Calculated properties

[DFT-HSE06] monoclinic AgNb3O8 in Cm, #8: calculated largest E_g near the Fermi energy = 3.180 eV, calculated energy gap between occupied and unoccupied states = 3.180 eV
[rev-vdW-DF2] cubic VCoGe in F-43m, #216: calculated largest E_g near the Fermi energy = 0.701 eV, calculated energy gap between occupied and unoccupied states = 0.701 eV
[rev-vdW-DF2] chalcopyrite CdSnP2 in I-42d, #122, Ge_Sn, 1 in 10: calculated largest E_g near the Fermi energy = 0.318 eV, calculated energy gap between occupied and unoccupied states = 0.318 eV [measured: undoped CdSnP2 (I-42d): band gap 1.2 eV]
[DFT (LDA)] HfSnPtS6, Al_Pt in a sheet, 1 in 4: calculated largest E_g near the Fermi energy = 1.389 eV, calculated energy gap between occupied and unoccupied states = 0.000 eV
[DFT-HSE06] rhombohedral Be2Zn3S3Se2 in R3m, #160: calculated largest E_g near the Fermi energy = 3.204 eV, calculated energy gap between occupied and unoccupied states = 3.204 eV
[DFT-HSE06] rhombohedral TlTaF6 in R-3, #148, Zn_Tl, 1 in 4: calculated largest E_g near the Fermi energy = 3.117 eV, calculated energy gap between occupied and unoccupied states = 1.742 eV, M_tot per cell = 1 μB, largest single-site spin moment (m_max) = 0.428 μB
[DFT-HSE06] tetragonal ordered K0.5Na0.5MgP in P4mm, #99: calculated largest E_g near the Fermi energy = 2.193 eV, calculated energy gap between occupied and unoccupied states = 2.193 eV
[CAM-B3LYP] hexagonal K3Bi in P63/mmc, As substituting for Bi, 1 in 6: calculated largest E_g near the Fermi energy = 2.650 eV, calculated energy gap between occupied and unoccupied states = 2.650 eV
[HSE06+D3(BJ)] monoclinic RbVOBr4 in C2, #5 (remark: doubtful): calculated largest E_g near the Fermi energy = 1.945 eV
[r2SCAN50] wurtzite-stannite Cu2MnSiS4, neutral Si_Cu, 32-atom cell: calculated largest E_g near the Fermi energy = 4.275 eV, calculated energy gap between occupied and unoccupied states = 4.275 eV, M_tot per cell = 19 μB, largest single-site spin moment (m_max) = 4.592 μB
[DD-r2SCANH] monoclinic HfGeN2O in Cm, #8, Si_N (next to 2 Ge and 1 Hf), 1 in 14: calculated largest E_g near the Fermi energy = 3.021 eV, calculated energy gap between occupied and unoccupied states = 3.021 eV, M_tot per cell = 1 μB, largest single-site spin moment (m_max) = 0.362 μB
[optPBE-vdW] Ga2GeO5 in Pnnm, W substituting for Ge, 1 in 4 (remark: doubtful: the moment doesn't fit the electron count, so bands are partly filled on this k-mesh): calculated largest E_g near the Fermi energy = 2.700 eV, calculated energy gap between occupied and unoccupied states = 0.000 eV
[HISS] tetragonal Ba2IrO4 in P4/mmm, #123 (remark: not the ground state): calculated largest E_g near the Fermi energy = 2.516 eV, calculated energy gap between occupied and unoccupied states = 2.516 eV, largest single-site spin moment (m_max) = 1.506 μB [measured: Ba2IrO4 (I4/mmm): band gap 0.11 eV (film, 295 K, optical absorption edge), ordered moment 0.34 μB (for Ir, muon spin rotation)]
[WC] monoclinic LaY2In3Te6 in C2/m, #12, Cl_Te (site 2 of 2), 1 in 18: calculated largest E_g near the Fermi energy = 0.352 eV, calculated energy gap between occupied and unoccupied states = 0.000 eV
[DFT-HSE06] rhombohedral Ba4N2HI in R-3m, #166, Se_I, 1 in 4: calculated largest E_g near the Fermi energy = 1.360 eV, calculated energy gap between occupied and unoccupied states = 0.000 eV, M_tot per cell = 1 μB, largest single-site spin moment (m_max) = 0.397 μB
[DFT-HSE06] cubic MgO2 in Pa-3, #205, B_O, 6.25% B: calculated largest E_g near the Fermi energy = 3.511 eV, calculated energy gap between occupied and unoccupied states = 0.000 eV, M_tot per cell = 1 μB, largest single-site spin moment (m_max) = 0.108 μB [measured: MgO2 (Pa-3): optical gap 4.41 eV (nanostructure, UV-Vis absorption)]
[DFT-PBEsol] tetragonal ordered Ba0.25Sr0.75TiO3 in P4/mmm, #123, Ca_Sr (site 1 of 2), 1 in 6: calculated largest E_g near the Fermi energy = 1.824 eV, calculated energy gap between occupied and unoccupied states = 1.824 eV [measured: Ba0.25Sr0.75TiO3 (alloy, Pm-3m): band gap 3.4 eV (film, UV-vis spectrophotometry)]
[DD-r2SCANH] rhombohedral ordered Na0.8Li0.2I in R-3m, #166: calculated largest E_g near the Fermi energy = 6.012 eV, calculated energy gap between occupied and unoccupied states = 6.012 eV
[r2SCAN+D3(BJ)-ATM] YS2 in C2/m, Hf substituting for Y, 1 in 8: calculated largest E_g near the Fermi energy = 1.883 eV, calculated energy gap between occupied and unoccupied states = 0.000 eV
[HISS] ordered Sn0.75Ge0.25SSe, neutral S_Se (site 3 of 4) in a sheet, 36-atom cell: calculated largest E_g near the Fermi energy = 1.601 eV, calculated energy gap between occupied and unoccupied states = 1.601 eV
[DFT-HSE06] sphalerite-type CdSe, Au_Cd, 1 in 16: calculated largest E_g near the Fermi energy = 1.135 eV, calculated energy gap between occupied and unoccupied states = 0.000 eV [measured: undoped CdSe (zincblende, F-43m): band gap 1.7 eV (300 K)]
[DD-RSH-CAM] Th2N2Se in P-3m1, S substituting for Se, 1 in 6: calculated largest E_g near the Fermi energy = 2.595 eV, calculated energy gap between occupied and unoccupied states = 2.595 eV
[revTPSS] orthorhombic ordered In0.5Al0.5BP2 in Pmm2, #25: calculated largest E_g near the Fermi energy = 0.452 eV, calculated energy gap between occupied and unoccupied states = 0.452 eV
[optB88-vdW] hexagonal Mg3BN3, Se_N (5-fold site), 1 in 24: calculated largest E_g near the Fermi energy = 0.914 eV, calculated energy gap between occupied and unoccupied states = 0.000 eV
[DFT-HSE06] monoclinic ordered ZnS0.375Te0.625 in Pm, #6: calculated largest E_g near the Fermi energy = 1.462 eV, calculated energy gap between occupied and unoccupied states = 1.462 eV
[mBEEF] Ba2ZrTiO6 in Fm-3m: calculated largest E_g near the Fermi energy = 2.883 eV, calculated energy gap between occupied and unoccupied states = 2.883 eV [measured: Ba2ZrTiO6 (alloy, Pm-3m): band gap 3.3 eV (diffuse reflectance)]
[HISS+SOC] stannite Cu2CdSnSe4 in I-42m, Ge substituting for Sn, 1 in 4 (remark: doubtful): calculated largest E_g near the Fermi energy = 0.971 eV [measured: undoped Cu2CdSnSe4 (stannite, I-42m): band gap 0.94 eV (300 K, direct, average or recommended value)]
[DFT-r2SCAN] tetragonal BaCrO4 in I41/a, #88, W_Cr, 1 in 10: calculated largest E_g near the Fermi energy = 2.979 eV, calculated energy gap between occupied and unoccupied states = 2.979 eV [measured: undoped BaCrO4 (Pnma): band gap 2.63 eV]
[LAK] monoclinic Al2B4N5As in Cm, #8, neutral Va_Al (site 2 of 2), 24-atom cell: calculated largest E_g near the Fermi energy = 0.641 eV, calculated energy gap between occupied and unoccupied states = 0.000 eV
[DFT (LDA)] tetragonal ordered ZnS0.25Se0.75 in P-4m2, #115: calculated largest E_g near the Fermi energy = 1.220 eV, calculated energy gap between occupied and unoccupied states = 1.220 eV
[DFT (LDA)] orthorhombic Ag3PSe4 in Pmn21, #31: calculated largest E_g near the Fermi energy = 0.270 eV, calculated energy gap between occupied and unoccupied states = 0.270 eV
[mTASK] monoclinic C2HO2 in P21/m, #11, N_O (site 4 of 4), 1 in 16: calculated largest E_g near the Fermi energy = 2.983 eV, calculated energy gap between occupied and unoccupied states = 0.363 eV